Calculated properties

| Compound | Space group | Functional | Remark | Calculated band gap [eV] | measured |
|---|---|---|---|---|---|
| KBe2(BO3)F2 | R32 | DD-r2SCANH | - | 11.21 | optical gap 8.43 eV (UV absorption edge) |
| SrTiF6 | Fm-3m | r2SCAN | - | 5.49 | - |
| AlAsO4 | I41md | HSE06 | - | 2.90 | - |
| Cr3MnB2 | F222 | r2SCAN | - | 0.00 | - |
| KAgI2 | Pna21 | HSE06 | - | 3.59 | - |
| CsKNaAs | F-43m | r2SCAN | - | 1.29 | - |
| CsTl2LaF6 | P-3m1 | DD-r2SCANH with spin-orbit coupling | - | 6.80 | - |
| Sm2MnMoO6 | P21/c | r2SCAN+U | 4f levels left out | 1.37 | - |